Simulation summary

Crystal & Symmetry & Case & lab value & Functional & Remark & Result \\
\hline
Ge$_2$TaAsTe$_5$ & P3m1 & - & - & optB88-vdW & - & DOS near E$_F$ (about ±0.2 eV) 0.659 states/eV per atom \\
V$_4$AlC$_3$ MAX phase & P6$_3$/mmc & - & - & GGA-PBE & - & E$_f$ -0.51 eV per atom \\
zinc-blende gallium(III) nitride & - & - & density = 6.095 g/cm³ (zincblende), a = 4.52 Å (cubic, 300 K) & GGA-PBEsol & - & crystallographic density D$_x$ 6.118 g/cm3; mean nearest-neighbor separation 1.947 angstrom; a-axis length 4.496 angstrom; ⟨d⟩ from the Ga site to its 4 NNs 1.947 angstrom \\
KSn2Cl5 & I4/mcm & - & - & PET-OMAD-S (machine-learned potential) & - & atomic volume 26.5 Å³/atom \\
EuGe2-type calcium disilicide & P$\bar{3}$m1 & - & a = 3.85, c = 5.2 Å (diffraction); CaSi2 (C12, R-3m): density = 2.5 g/cm³ & GGA-PBEsol & - & a-axis length 3.870 angstrom; lattice constant c 4.832 angstrom; crystallographic density D$_x$ 2.551 g/cm3; mean nearest-neighbor separation 2.589 angstrom; smallest first-neighbour distance of silicon 2.385 angstrom; longest Si–neighbour distance in the first coordination sphere 2.385 angstrom \\
Mg$_2$CdZn$_2$Te$_5$ & Imm2 & (010) plane strained biaxially by +1.5%, remaining dimensions unchanged & - & LDA & - & calculated smallest valence-to-conduction band gap at the same k-point 1.135 eV \\
Zn$_5$S$_4$Se & R3m & - & - & WC & - & calculated smallest valence-to-conduction band gap at the same k-point 1.277 eV \\
Hf2ZrSiSe8 & Cm & - & - & LDA & doubtful: it includes the strain energy of another functional's geometry & E$_f$ -0.87 eV per atom \\
lithium scandium tetrafluoride & R$\bar{3}$m & - & - & LDA & doubtful & m$_e$* 7.77 m0 \\
TiRuO$_4$ & Cmmm & [001]–[010] shear strain: +2.4% & - & GGA-PBEsol & - & mean nearest-neighbor separation 1.950 angstrom; smallest first-neighbour distance of titanium 1.956 angstrom; longest Ti–neighbour distance in the first coordination sphere 1.989 angstrom \\
yttrium tantalate & P$\bar{4}$m2 & - & - & LDA & - & orientationally averaged effective hole mass (harmonic average) 1.329 m0 \\
germanium & - & - & volume = 22.63 Å³/atom (298 K, diffraction) & SCAN & - & atomic volume 22.8 Å³/atom \\